How well do first-principles methods describe Cs3SbS4 (Pnma)?

Volume
- measured: 36.21 Å³/atom (298 K, diffraction)
- calculated, r2SCAN+rVV10: 35.75 Å³/atom
- calculated, r2SCAN: 37.3 Å³/atom